First-principles data

When rhombohedral MgZn4S3Se2 (R3m) is calculated with DFT-PBEsol, the lowest optical phonon frequency at Γ (imaginary shown as negative) is 38.35 cm-1, the mean electronic dielectric constant ε_∞ is 6.111, the direction-averaged n(0) is 2.472 and the refractive index difference n_e − n_o is -0.038.
We ran MACE-MPA-0 (machine-learned potential) on hexagonal Mg3ZnNi2In3 (P-62m) and found that its elastic constant C44 is 29.27 GPa, its polycrystalline Poisson's ratio ν (Hill average) is 0.324, its longitudinal wave velocity of the polycrystalline aggregate is 4.000 km s⁻¹, its transverse wave speed c_T in a polycrystalline solid is 2.042 km s⁻¹ and its Θ_D (elastic) is 259.3 K.
When orthorhombic ScGe (Pnma) is calculated with DFT-PBEsol, the near-Fermi-level density of states (DOS, window half-width ≈ 0.2 eV) is 0.466 states/eV per atom.
When chalcopyrite CuAlSe2 (I-42d) ((100) in-plane biaxial strain of -1%) is calculated with DFT-PBEsol (remark: without LO-TO splitting), the top zone-centre optical mode is 361 cm-1.
We ran r²SCAN+D4 on monoclinic Sr2Au4ZnAgAl4 (C2/m) (external pressure of 0.5 GPa) and found that its cell volume per atom is 20.6 Å3/atom.
When monoclinic CdZn2HgSe3Te (Cm) is calculated with DFT-r2SCAN, the mass per unit volume is 6.145 g cm⁻³, the mean nearest-neighbour distance is 2.540 Å, the a is 15.78 Å, the cell length b is 4.225 Å, the c-axis length is 7.383 Å and the conventional unit cell angle β is 117.4 degrees.
When CaAl2O4 (P21/m) (-1.2% uniaxial strain along [100]) is calculated with r²SCAN-L, the strain energy per atom is 2.111 meV per atom and the axial stress under uniaxial loading (tensile positive) is -4.936 GPa.
When orthorhombic HfAl5 (Cmmm) is calculated with vdW-DF3-opt2, the E_form is -0.20 eV per atom.
When TaPd2Ni (P4/mmm) (-3.6% biaxial strain in the (001) plane, other dimensions held) is calculated with HSE03 (remark: without LO-TO splitting), the top zone-centre optical mode is 271 cm-1.
When orthorhombic TiNi5 (Cmmm) is calculated with DFT-PBEsol, the lowest optical phonon frequency at Γ (imaginary shown as negative) is 186.5 cm-1.
When monoclinic AgAu2TeSe3I (Cm) (uniaxial [001] strain of +3%, laterally clamped) is calculated with PET-OMAD-S (machine-learned potential) (remark: without LO-TO splitting), the top zone-centre optical mode is 210 cm-1.
When tetragonal AgGaSe2 (P42/m) is calculated with DFT-PBEsol, the highest Gamma-point phonon wavenumber of the calculated cell is 280.5 cm-1.
When monoclinic Ga2O3 is calculated with DFT-PBEsol (remark: without LO-TO splitting), the top zone-centre optical mode is 733 cm-1. As measured, it has a highest zone-centre phonon of 767.3 cm⁻¹ (beta, monoclinic, 293 K, polarized micro-Raman).
When tetragonal Li2AgPO4 (I-42m) is calculated with DFT-r2SCAN, the electron effective mass m* is 0.48 m_e.
We ran rVV10 on rhombohedral F (R-3m) and found that its cell volume per atom is 13.3 Å3/atom.
When trigonal HfTiBS (P-3m1) is calculated with MACE-MPA-0 (machine-learned potential), the elastic constant C44 is 113.6 GPa, the polycrystalline Poisson's ratio ν (Hill average) is 0.228, the longitudinal wave velocity of the polycrystalline aggregate is 6.172 km s⁻¹, the transverse wave speed c_T in a polycrystalline solid is 3.663 km s⁻¹ and the Θ_D (elastic) is 493.5 K.
We ran DFT-r2SCAN on monoclinic CaMg5N4 (C2) and found that its cell volume per atom is 12.9 Å3/atom.
We ran PET-OMat-S (machine-learned potential) on tetragonal Mg2YPt2 (I4/mmm) and found that its E_form is -0.87 eV per atom.
We ran DFT-PBEsol on La2Ru2GeSi (P4mm) and found that its cell volume per atom is 21.1 Å3/atom.
When rhombohedral Y2SeH4 (R-3m) is calculated with r²SCAN+D3(BJ) (remark: without LO-TO splitting), the top zone-centre optical mode is 1235 cm-1.
When tetragonal ordered InSb0.5As0.5 (P-4m2) is calculated with PET-MAD-S 1.6+D3(BJ) (machine-learned potential), the E_form is -0.26 eV per atom.
When tetragonal Zn3Al2 (I4/mmm) is calculated with DFT-r2SCAN, the mass per unit volume is 5.487 g cm⁻³, the mean nearest-neighbour distance is 2.755 Å, the a is 2.773 Å, the c-axis length is 19.69 Å and the average Zn-site bond length (14 nearest neighbors) is 2.933 Å.
When tetragonal TiSiC2 (P-4m2) is calculated with DFT-PBEsol (remark: doubtful: the gap is so narrow that the bands may be inverted), the electron effective mass m* is 0.43 m_e.
When K2ThSnS4 (P2/m) is calculated with DFT-r2SCAN, the calculated energy gap is 1.66 eV.
When tetragonal LaVO4 (I41/amd) (uniaxial [001] strain of +3%, laterally clamped) is calculated with SCAN0, the calculated energy gap is 5.46 eV. Measurements on unstrained LaVO4 (monoclinic monazite, P21/c) find a band gap of 3.5 eV (powder).
When cubic Nb6VPt (Pm-3) is calculated with BLYP, the calculated energy gap is 0.00 eV.
When orthorhombic Cu2InGaSe2S2 (Fmm2) (uniaxial strain ε = -2.25% along [010]) is calculated with DFT-PBEsol, the cell volume per atom is 20.8 Å3/atom.
When tetragonal TiPtAl5 (P4/mmm) is calculated with DFT (LDA), the near-Fermi-level density of states (DOS, window half-width ≈ 0.2 eV) is 0.488 states/eV per atom.
We ran DFT-r2SCAN on Fe2GaV (Fm-3m) (-2.25% biaxial strain in the (001) plane) and found that its cell volume per atom is 11.0 Å3/atom.
When orthorhombic MoNi3 (Pmmm) (fixed MoPt3 cell) is calculated with DFT-HSE06 (remark: without LO-TO splitting), the top zone-centre optical mode is 163 cm-1.
We ran DFT-PBEsol on cubic YScAgIn (F-43m) and found that its lowest optical phonon frequency at Γ (imaginary shown as negative) is 65.02 cm-1, its electron-phonon coupling strength λ is 0.396 and its electron mean free path at 300 K is 3.164 nm.
We ran r²SCAN+D3(BJ) on orthorhombic SiO2 (C2221) (uniaxial [001] strain of +4.5%, laterally clamped) and found that its direction-averaged n(0) is 1.463. Experimentally, unstrained SiO2 (cristobalite) has a refractive index of 1.487 (at 589 nm).